DFT results

Experiment gives LiGaO2 (Pna21) a volume of 10.75 Å³/atom (diffraction). LiGaO2 in I41/amd was studied in HSE06 hybrid DFT, where its atomic volume equals 8.6 A^3/atom. Rb6ZnAs2Te in R-3m was studied in r2SCAN+rVV10, where its atomic volume equals 43.2 A^3/atom. Within r2SCAN meta-GGA, Li3Ti3V5Co8Si8 in R3m is found to have an atomic volume of 12.4 A^3/atom. CsInO2 in Pna21 was studied in r2SCAN meta-GGA, where its atomic volume equals 21.4 A^3/atom. Y2TaSnC2 in P63/mmc was studied in r2SCAN meta-GGA, where its atomic volume equals 17.5 A^3/atom. Pt2Pb2Te in P63mc was studied in r2SCAN meta-GGA, where its atomic volume equals 24.3 A^3/atom. Within r2SCAN+D4, Lu2YC in Immm (no spin) is found to have an atomic volume of 23.5 A^3/atom. Within r2SCAN meta-GGA, AgBO2 in Cc is found to have an atomic volume of 14.3 A^3/atom. Within r2SCAN meta-GGA, β-YF3-type LuF3 is found to have an atomic volume of 11.6 A^3/atom. CuH2S4 in C2/m was studied in r2SCAN+rVV10, where its atomic volume equals 16.4 A^3/atom. Ca3Ga2 in P42/mnm was studied in r2SCAN meta-GGA, where its atomic volume equals 27.1 A^3/atom. Within r2SCAN meta-GGA, Pr2CuGe6 in C2/m is found to have an atomic volume of 20.7 A^3/atom. CsPd4Se2Cl4 in I-42m was studied in r2SCAN meta-GGA, where its atomic volume equals 26.4 A^3/atom. Within r2SCAN meta-GGA, HoInO3 in Pnma is found to have an atomic volume of 12.8 A^3/atom. Ru4GaAl4Ge in Amm2 was studied in r2SCAN meta-GGA, where its atomic volume equals 13.6 A^3/atom. Within r2SCAN meta-GGA, Zr3Tl2B4 in R-3m is found to have an atomic volume of 16.2 A^3/atom. K3CuS2 in R-3c was studied in r2SCAN+rVV10, where its atomic volume equals 29.8 A^3/atom. Al16Sb19 in R3 was studied in r2SCAN+rVV10, where its atomic volume equals 29.8 A^3/atom. KNb2W13Bi2 in P4/nmm (no spin) was studied in r2SCAN+rVV10, where its atomic volume equals 20.3 A^3/atom. KY3S5 in Cmcm was studied in r2SCAN+rVV10, where its atomic volume equals 24.9 A^3/atom. NaSr6O6(O2) in P21/m was studied in DFT (PBEsol), where its atomic volume equals 16.1 A^3/atom. In8Ge6O20(BO4)(PO4) in P1 was studied in r2SCAN meta-GGA, where its atomic volume equals 12.5 A^3/atom. Within HSE06 hybrid DFT, Ca2HfO4 in Pbam is found to have an atomic volume of 13.2 A^3/atom. Ba3YPd4 in P21/m was studied in r2SCAN meta-GGA, where its atomic volume equals 28.5 A^3/atom. In experiments on VF5 (Pnma), the volume is 14.16 Å³/atom (diffraction). Within r2SCAN+rVV10, VF5 in Pnma is found to have an atomic volume of 13.0 A^3/atom. Within r2SCAN+rVV10, Y4MnS7 in Cm is found to have an atomic volume of 21.8 A^3/atom. AlRhF6 in Imma was studied in r2SCAN meta-GGA, where its atomic volume equals 15.5 A^3/atom. Within r2SCAN+rVV10, CsBa6HfRu4O18 in P3m1 is found to have an atomic volume of 15.3 A^3/atom. Cu6PtO8 in Pmmm was studied in r2SCAN meta-GGA, where its atomic volume equals 11.4 A^3/atom. Sr2N in R-3m was studied in r2SCAN+rVV10, where its atomic volume equals 29.3 A^3/atom. Within r2SCAN+U, Cs2LiCeF6 in Fm-3m is found to have an atomic volume of 17.9 A^3/atom. In3VO7 in R3m was studied in r2SCAN meta-GGA, where its atomic volume equals 14.8 A^3/atom.